DFT results

Compound, Space group, System, Theory, Remark, Result, measured
monoclinic wolframite scandium niobate, -, -, SOGGA11, -, theoretical largest energy gap near the Fermi level 3.618 eV; theoretical electronic gap between occupied and empty levels 3.618 eV, "optical gap = 4.8 eV (from a fit with excitons, not a Tauc plot, at room temperature, by diffuse reflectance, on a powder)"
silver tricyanomethanide, Ima2, "silver-site rhodium (Rh_Ag), 16.7% Rh substitution", HSE06, -, theoretical largest energy gap near the Fermi level 2.660 eV; theoretical electronic gap between occupied and empty levels 2.660 eV; total spin moment per cell 2 μ_B; largest local spin magnetic moment μ_spin 1.611 μ_B, -
Rb₂GeAs₂, Ibam, -, r2SCAN+D3(BJ), -, theoretical largest energy gap near the Fermi level 1.185 eV; theoretical electronic gap between occupied and empty levels 1.185 eV, -
Cd2SnO4, Pbam, "neutral Sn interstitial, 28-atom cell", HSE06, -, theoretical largest energy gap near the Fermi level 0.496 eV; theoretical electronic gap between occupied and empty levels 0.496 eV, -
ilmenite-type calcium stannate, -, "calcium-site copper (Cu_Ca), site fraction 1/8", HSE06, doubtful, theoretical largest energy gap near the Fermi level 2.813 eV, "undoped CaSnO3 (R-3): band gap = 4.4 eV (powder, optical absorption)"
MgInGaTe4, I-4, "neutral In-on-Ga antisite, 35-atom cell", HSE06, -, theoretical largest energy gap near the Fermi level 2.137 eV; theoretical electronic gap between occupied and empty levels 2.137 eV, -
wolframite-type indium vanadate, -, "vanadium-site manganese (Mn_V), site fraction 1/4", LDA, -, theoretical largest energy gap near the Fermi level 0.712 eV; theoretical electronic gap between occupied and empty levels 0.000 eV, -
Cs₄Au₂AsSb, Amm2, "antimony-site germanium (Ge_Sb), site fraction 1/4", DD-r2SCANH, -, theoretical largest energy gap near the Fermi level 1.310 eV; theoretical electronic gap between occupied and empty levels 1.310 eV; total spin moment per cell 1 μ_B; largest local spin magnetic moment μ_spin 0.243 μ_B, -
KZn4P3, R-3m, "Se substituting for P (6-fold site), 1 in 12", HSE06, -, theoretical largest energy gap near the Fermi level 0.862 eV; theoretical electronic gap between occupied and empty levels 0.000 eV, -
Sn2GeSi3N8, C2/m, -, revPBE0, -, theoretical largest energy gap near the Fermi level 3.099 eV; theoretical electronic gap between occupied and empty levels 3.099 eV, -
antiferrodistortive strontium titanate, -, -, r2SCAN, -, theoretical largest energy gap near the Fermi level 2.311 eV; theoretical electronic gap between occupied and empty levels 2.311 eV, "band gap = 3.22 eV (perovskite, single crystal, 8 K, photoluminescence)"
SnZnO₂, Pm, "neutral native zinc interstitial (Znᵢ), 32-atom simulation cell", HISS, -, theoretical largest energy gap near the Fermi level 1.360 eV; theoretical electronic gap between occupied and empty levels 1.360 eV, -
AlN, F-43m, "Te substituting for Al, 1 in 27", TM, -, theoretical largest energy gap near the Fermi level 1.637 eV; theoretical electronic gap between occupied and empty levels 0.000 eV, "undoped AlN (zincblende, F-43m): band gap = 5.34 eV"
high-pressure clinoenstatite (magnesium metasilicate), -, "silicon-site iron (Fe_Si), 25% Fe substitution", PBEsol0, -, theoretical largest energy gap near the Fermi level 2.879 eV; theoretical electronic gap between occupied and empty levels 2.879 eV; total spin moment per cell 4 μ_B; largest local spin magnetic moment μ_spin 3.431 μ_B, "undoped MgSiO3 (enstatite, Pbca): band gap = 8.8 eV (300 K, normal-incidence specular reflectance)"
ZnGeO3, Pnma, -, HSE06, -, theoretical largest energy gap near the Fermi level 3.967 eV; theoretical electronic gap between occupied and empty levels 3.967 eV, -
NaLiTa₂S₄, P3̄m1, "neutral lithium on the sodium site (Li_Na), 72-atom simulation cell", DD-RSH-CAM, -, theoretical largest energy gap near the Fermi level 1.269 eV; theoretical electronic gap between occupied and empty levels 1.269 eV, -
RbScF₂Cl₂, P4/mmm, -, evGW@r2SCAN, -, theoretical largest energy gap near the Fermi level 10.13 eV; theoretical electronic gap between occupied and empty levels 10.13 eV, -
Ga₂Al₂BAs₅, R3m, -, r2SCAN+rVV10, -, theoretical largest energy gap near the Fermi level 0.412 eV; theoretical electronic gap between occupied and empty levels 0.412 eV, -
In₄Ga₂P₃As₃, Pm, -, HSE06, -, theoretical largest energy gap near the Fermi level 0.887 eV; theoretical electronic gap between occupied and empty levels 0.887 eV, -
YSc2AlN4, R-3m, -, HSE06, -, theoretical largest energy gap near the Fermi level 1.149 eV; theoretical electronic gap between occupied and empty levels 1.149 eV, -
RhAsS, Pca21, -, RS-DDH, -, theoretical largest energy gap near the Fermi level 1.501 eV; theoretical electronic gap between occupied and empty levels 1.501 eV, RhAsS (phase not stated): band gap = 1.2 eV
lithium cuprate, C2/m, "oxygen-site nitrogen (N_O), site fraction 1/12", r2SCAN0, doubtful, theoretical largest energy gap near the Fermi level 2.248 eV, -
Sc4InAlN6, P3m1, "P substituting for N (site 1 of 6), 1 in 24", OFR2, -, theoretical largest energy gap near the Fermi level 0.371 eV; theoretical electronic gap between occupied and empty levels 0.371 eV, -
BaSO4, Pnma, "neutral S vacancy, 48-atom cell", evGW0@r2SCAN, doubtful, theoretical largest energy gap near the Fermi level 5.117 eV, -